Calculated properties

Compound & Space group & System & Method & Remark & Result & experimental value \\
\hline
Mo$_{3}$S$_{2}$Te$_{4}$ & P3m1 & 3 GPa & sX-LDA & - & theoretical band gap 0.00 eV & - \\
Cs$_{2}$HKO$_{8}$S$_{2}$ & C2/m & using the Cs$_{2}$KHSe$_{2}$O$_{8}$ cell parameters & r²SCAN+D3(BJ)-ATM & - & theoretical band gap 6.00 eV & - \\
NbO$_{2}$ & Pbca & - & MACE-MPA-0 (machine-learned potential) & - & volume 11.3 Å³ per atom & NbO2 (I41/a): volume 11.72 Å³/atom (diffraction) \\
BaO$_{8}$Sr$_{3}$ & Pmm2 & shear strain of +1.12% between the [001] and [100] directions & evGW0@r²SCAN & - & theoretical smallest direct gap 5.831 eV; median energy of the optical transitions 12.92 eV & - \\
F$_{6}$SbTl & R-3m & initial symmetry R-3m & DFT (PBEsol) & - & bulk modulus 19 GPa & - \\
BPRu$_{2}$Sc & Cmcm & - & MACE-MPA-0 (machine-learned potential) & - & lowest optical phonon at the zone centre (negative if imaginary) 84.16 cm⁻¹ & - \\
BaLaNO & R3m & ε$_{biax}$ = -2.4% in the (0001) plane & DD-r²SCANH & - & theoretical band gap 1.96 eV & - \\
CoFe$_{4}$Ta$_{5}$ & P4/mmm & - & OFR2 & - & net moment 0.55 μB per atom & - \\
STeY$_{2}$ & P6$_{3}$/mmc & - & HSE06 hybrid DFT & - & density of states within about 0.2 eV of the Fermi level 0.207 states/eV per atom; shear modulus (Hill average) 47.03 GPa; Young's modulus (Hill average) 118.2 GPa; elastic constant C11 123.2 GPa; elastic constant C12 48.72 GPa; elastic constant C13 62.02 GPa & - \\
Cu$_{2}$Gd & Imma & - & r2SCAN meta-GGA & - & theoretical band gap 0.00 eV & - \\
BiPbPd$_{6}$ & Cmmm & Cmmm-type ordering & HSE06 hybrid DFT & doubtful: it includes the strain energy of another functional's geometry & energy of formation -0.46 eV per atom & - \\
B8 BeSe & - & 4 GPa & DFT-LDA & - & volume 13.7 Å³ per atom & - \\